When ordered Hf0.4Ti0.6N [C2/m] is calculated with PBEsol, the a is 10.17 Å, the lattice parameter b is 3.074 Å, the c-axis length is 7.496 Å and the ∠(a, c) of the conventional cell is 119.3 deg. We ran r²SCAN on the Si_Ga defect in a sheet of GaTeCl (1 in 12) and found that its a is 4.116 Å, its lattice parameter b is 5.934 Å, its thickness t measured between outermost atomic centres is 5.312 Å, its average distance from the dopant site to its nearest neighbor is 2.091 Å and its change in the in-plane area per atom is 0.787 %. When the As_Te defect (next to 3 Sb) in BiSbTe3 [C2/m] (1 in 18) is calculated with PBE+D3(BJ), the a is 7.431 Å, the lattice parameter b is 4.289 Å, the c-axis length is 20.10 Å, the doped-site bond distance d_avg, averaged over the 3 nearest neighbours is 2.775 Å and the lattice volume change on a per-atom basis is -1.963 %. We ran r²SCAN on the Se_As defect (site 5 of 6) in GaB5As6 [Cm] (1 in 18) and found that its a is 13.00 Å, its lattice parameter b is 3.489 Å, its c-axis length is 8.306 Å, its doped-site bond distance d_avg, averaged over the 4 nearest neighbours is 2.148 Å and its lattice volume change on a per-atom basis is 0.379 %. When the Mg_Na defect in NaLi2H3 [P-3m1] (1 in 9) is calculated with PBEsol, the a is 3.043 Å, the c-axis length is 7.403 Å, the doped-site bond distance d_avg, averaged over the 6 nearest neighbours is 2.016 Å and the lattice volume change on a per-atom basis is -0.016 %. When Cl substituting for S (site 3 of 3) in Sn4S3Se5 [P1] (1 in 6) is calculated with PBE+D3(BJ), the a is 3.809 Å and the doped-site bond distance d_avg, averaged over the 3 nearest neighbours is 2.788 Å. We ran PBE on the Pt_Cr defect in CrVO3 [R32] (1 in 8) and found that its a is 4.942 Å, its c-axis length is 14.19 Å, its doped-site bond distance d_avg, averaged over the 6 nearest neighbours is 2.157 Å and its lattice volume change on a per-atom basis is 1.726 %. When the Ni_Ru defect in TaRuCoAl [P4mm] (1 in 8) is calculated with PBEsol, the a is 3.050 Å, the c-axis length is 5.824 Å, the doped-site bond distance d_avg, averaged over the 14 nearest neighbours is 2.784 Å and the lattice volume change on a per-atom basis is -0.617 %. We ran PBE+D3(BJ) on ordered In0.25Ga0.75S [P3m1] and found that its a is 3.656 Å and its c-axis length is 15.68 Å. When PtTe [R-3m] is calculated with r2SCAN+D3(BJ), the a is 3.962 Å and the c-axis length is 20.11 Å. Measurements on it find a = 3.953, c = 19.794 Å (single crystal, 200 K, single-crystal X-ray diffraction). We ran PBEsol on ordered In0.5Al0.5P0.25Sb0.75 [Pmm2] and found that its a is 4.380 Å, its lattice parameter b is 8.710 Å and its c-axis length is 6.141 Å. We ran PBE on TiHfCN [R3m] and found that its a is 3.156 Å and its c-axis length is 15.41 Å. When Zn substituting for In in AuInGe2N4 [I-4] (1 in 4) is calculated with PBEsol, the a is 4.816 Å, the c-axis length is 8.784 Å, the doped-site bond distance d_avg, averaged over the 4 nearest neighbours is 2.117 Å and the lattice volume change on a per-atom basis is -1.039 %. When N substituting for O (site 4 of 4) in MgZn3O4 [Pm] (6.25% N) is calculated with PBE, the a is 5.271 Å, the lattice parameter b is 3.306 Å, the c-axis length is 5.659 Å, the doped-site bond distance d_avg, averaged over the 4 nearest neighbours is 1.997 Å and the lattice volume change on a per-atom basis is 0.270 %. We ran PBEsol on the Ge_Cu defect in NiCu [Pm-3m] (25% Ge) and found that its a is 2.805 Å, its doped-site bond distance d_avg, averaged over the 8 nearest neighbours is 2.429 Å and its lattice volume change on a per-atom basis is 2.146 %. When Si substituting for Al (4-fold site) in BaAl4 [I4/mmm] (5% Si) is calculated with PBEsol, the a is 4.531 Å, the c-axis length is 11.10 Å, the doped-site bond distance d_avg, averaged over the 4 nearest neighbours is 2.620 Å and the lattice volume change on a per-atom basis is -0.581 %.